{"compound": "CdThF6", "space_group": "Fm-3m, No. 225", "method": "HSE06", "computed minimum direct energy gap [eV]": 8.24, "bandgap calculated with spin–orbit coupling (SOC) [eV]": 7.22, "computed smallest direct gap including spin–orbit coupling (SOC) [eV]": 8.12}
{"compound": "HgInAlTe2Se2", "space_group": "P1, No. 1", "method": "HSE06", "computed minimum direct energy gap [eV]": 1.66, "bandgap calculated with spin–orbit coupling (SOC) [eV]": 1.52, "computed smallest direct gap including spin–orbit coupling (SOC) [eV]": 1.52}
{"compound": "CuFeO(PO4)", "space_group": "Pnma", "method": "HSE06", "computed minimum direct energy gap [eV]": 3.55}
{"compound": "CsSrGaS3", "space_group": "Cmcm, No. 63", "method": "r2SCAN+rVV10", "computed minimum direct energy gap [eV]": 2.12}
{"compound": "RbTl2Br4", "space_group": "P2/m, No. 10", "method": "HSE06", "computed minimum direct energy gap [eV]": 0.75, "bandgap calculated with spin–orbit coupling (SOC) [eV]": 0.58}
{"compound": "MnMo2Cl10", "space_group": "P-1, No. 2", "method": "r2SCAN+U+rVV10", "computed minimum direct energy gap [eV]": 0.21}
{"compound": "natrochalcite-type NaNi2Mo2O10H3", "method": "HSE06", "computed minimum direct energy gap [eV]": 4.44}
{"compound": "RbCrIO6", "space_group": "C2", "method": "HSE06", "computed minimum direct energy gap [eV]": 2.97, "bandgap calculated with spin–orbit coupling (SOC) [eV]": 2.95}
{"compound": "Nd2ThS5", "space_group": "Pnma, No. 62", "method": "HSE06", "remark": "4f levels left out", "computed minimum direct energy gap [eV]": 2.24, "bandgap calculated with spin–orbit coupling (SOC) [eV]": 2.16, "computed smallest direct gap including spin–orbit coupling (SOC) [eV]": 2.16}
{"compound": "dehydrated dioptase (CuSiO3)", "method": "HSE06", "computed minimum direct energy gap [eV]": 4.31, "experiment": "band gap 3.52 eV (dehydrated dioptase, powder, 300 K, UV-VIS reflectance)"}
{"compound": "CaY2S4", "space_group": "Pnma", "method": "HSE06", "computed minimum direct energy gap [eV]": 2.46, "bandgap calculated with spin–orbit coupling (SOC) [eV]": 2.45}
{"compound": "LiTlSeO4", "space_group": "P6_3, No. 173", "method": "r2SCAN", "computed minimum direct energy gap [eV]": 4.63, "bandgap calculated with spin–orbit coupling (SOC) [eV]": 4.39}
{"compound": "LaMgCrSnO6", "space_group": "Pc, No. 7", "method": "HSE06", "computed minimum direct energy gap [eV]": 4.09, "bandgap calculated with spin–orbit coupling (SOC) [eV]": 4.09}
{"compound": "C6H16I4N2Pb", "space_group": "P2_1/c, No. 14", "method": "HSE06", "computed minimum direct energy gap [eV]": 2.90, "bandgap calculated with spin–orbit coupling (SOC) [eV]": 2.00, "computed smallest direct gap including spin–orbit coupling (SOC) [eV]": 2.00}
{"compound": "BaInF5", "space_group": "Pmc2_1, No. 26", "method": "r2SCAN", "computed minimum direct energy gap [eV]": 5.15}
{"compound": "CrN", "space_group": "Immm, No. 71", "method": "HSE06", "computed minimum direct energy gap [eV]": 1.87}
{"compound": "RbHo(SeO4)2", "space_group": "P-3, No. 147", "method": "HSE06", "remark": "4f levels left out", "computed minimum direct energy gap [eV]": 6.16}
{"compound": "Sr2Te3O8", "space_group": "C2/c, No. 15", "method": "HSE06", "computed minimum direct energy gap [eV]": 5.03, "bandgap calculated with spin–orbit coupling (SOC) [eV]": 5.01, "computed smallest direct gap including spin–orbit coupling (SOC) [eV]": 5.01}
{"compound": "AcAgCr2O8", "space_group": "P-3m1, No. 164", "method": "HSE06", "computed minimum direct energy gap [eV]": 3.07, "bandgap calculated with spin–orbit coupling (SOC) [eV]": 2.98, "computed smallest direct gap including spin–orbit coupling (SOC) [eV]": 3.04}
{"compound": "LaTiO2N", "space_group": "P1, No. 1", "method": "HSE06", "computed minimum direct energy gap [eV]": 1.51, "bandgap calculated with spin–orbit coupling (SOC) [eV]": 1.51}
{"compound": "SrReN3", "space_group": "C2/c, No. 15", "method": "HSE06", "computed minimum direct energy gap [eV]": 3.08, "bandgap calculated with spin–orbit coupling (SOC) [eV]": 2.96, "computed smallest direct gap including spin–orbit coupling (SOC) [eV]": 3.03}
{"compound": "Cs2C3HO3N3·2H2O", "space_group": "Imm2", "method": "HSE06", "computed minimum direct energy gap [eV]": 6.25, "bandgap calculated with spin–orbit coupling (SOC) [eV]": 5.97}
{"compound": "Li2LaAlH8", "space_group": "P-1, No. 2", "method": "HSE06", "computed minimum direct energy gap [eV]": 2.81, "bandgap calculated with spin–orbit coupling (SOC) [eV]": 2.64}
{"compound": "orthorhombic CaHfO3", "space_group": "Pnma", "method": "GW (G₀W₀@r2SCAN)", "computed minimum direct energy gap [eV]": 6.88, "quasiparticle weight at the valence band maximum": 0.78, "quasiparticle residue at the bottom of the conduction band": 0.83, "bandgap calculated with spin–orbit coupling (SOC) [eV]": 6.81, "computed smallest direct gap including spin–orbit coupling (SOC) [eV]": 6.81}